Simulation summary

S4SnZr (space group P2/m), sheet, 1 layer thick by r2SCAN+rVV10 → computed E_g^dir 1.255 eV
trigonal Te (10-11), d_slab = 8.4 Å by PBE+D3(BJ) → computed band gap 0.00 eV [experiment: bulk Te (P3121): band gap = 0.32 eV (298 K)]
NPW (space group P3m1) by DFT (PBEsol) → atomic volume 12.1 Å3/atom
CTa, (001) film, approximately 13 Å thick, with Mo on the outermost Ta sites by DFT-LDA → D(E) averaged from about 0.2 eV below to about 0.2 eV above E_F 0.410 states/eV per atom
MgO (space group Fm-3m) by DFT (PBE) → atomic volume 9.6 Å3/atom [experiment: volume = 9.34 Å³/atom (diffraction)]
Pt2SSeTe2, sheet by r2SCAN meta-GGA (remark: doubtful) → electron effective mass m* 1.51 m_0
InAlPSb (space group P3m1), Pb substituting for In, 1 in 9 by r2SCAN meta-GGA → cell length a 4.215 angstrom, c lattice constant 7.137 angstrom, average of the 4 shortest interatomic distances from the doping site 2.824 angstrom, ΔV/V (per-atom volumes) 0.718 %
ordered Mg0.5Zn0.5Te (11-20) (space group P3m1), d_slab = 8.8 Å by DFT (PBEsol) → surface energy per unit area 0.29 J/m2